Calculated properties

SnSi11 in P-4m2 by LDA → theoretical largest spacing between adjacent energy levels near the Fermi level 0.286 eV, theoretical energy separation between the highest filled and lowest empty states 0.286 eV
HfZr2TiO8 in Pm, substitutional chlorine on the oxygen site (Cl_O) (site 6 of 8), substitution level 1/16 by MACE-MPA-0 (machine-learned potential) → ΔE_sub 2.4 eV
RbLuOS in R3m, neutral interstitial rubidium (Rb_i), pure-element reservoirs, 28-atom supercell by r²SCAN+rVV10 (remark: doubtful: it includes the strain energy of another functional's geometry) → defect formation energy 4.1 eV
AgAu in P4/mmm, (101) slab, 11.7-Å-thick slab by GGA-PBE → theoretical band gap 0.0 eV
scheelite-type PbWO4 in I4_1/a by GGA-PBEsol → static dielectric constant κ 22 [observed: static permittivity 21.4 (ceramic, microwave frequency)]
In2SeS in Pm by r²SCAN+D3(BJ) → ΔEf -0.7 eV/atom
Ti3Nb2N5 in C2/m by r²SCAN → D(E) averaged from about 0.4 eV below to about 0.4 eV above EF 0.411 states/eV per atom
vacancy-ordered double perovskite Rb2TeBr6 by GGA-PBE → theoretical largest spacing between adjacent energy levels near the Fermi level 2.038 eV, theoretical energy separation between the highest filled and lowest empty states 2.038 eV [observed: optical gap 2.07 eV (powder, UV-visible absorption edge)]
PdPtTa4S4Se8, sheet by HSE (remark: doubtful: the step to a band edge, which was taken from another method's bands, may not hold here) → conduction band minimum below the vacuum level 5.4 eV
Zr3Ti4N7 in C2/m, neutral Ti vacancy (site 2 of 2), 42-atom cell by GGA-PBEsol → D(E) averaged from about 0.4 eV below to about 0.4 eV above EF 0.355 states/eV per atom
AgAl3 in C2/m, (010) slab, 5.9-Å-thick slab by GGA-PBE → surface energy σ 0.9 J/m^2
Ba3SrZr2Sn2O12 in I4mm by GGA-PBEsol → density 6.513 g/cm³, mean nearest-neighbor separation 2.223 Å, unit cell dimension a 5.869 Å, unit-cell parameter c 16.46 Å, mean separation ⟨d⟩ between barium and its 12 closest neighbors 2.933 Å, mean separation ⟨d⟩ between strontium and its 12 closest neighbors 2.905 Å
GeSb2Te4 in R-3m, (10-11) surface, 11.0 Å film by GGA-PBEsol → surface energy σ 0.4 J/m^2
LiMnAs in P4/nmm by GGA-PBEsol (remark: not the ground state) → volume per atom 15 Å³/atom
GaAlN2 in P3m1, (11-20) surface, 9.4 Å film by SCAN → ionization potential (IP) 6.1 eV
lonsdaleite Si, (10-10) slab, hydrogen-terminated film, 6.6 Å thick by GGA-PBEsol → ionization potential (IP) 4.6 eV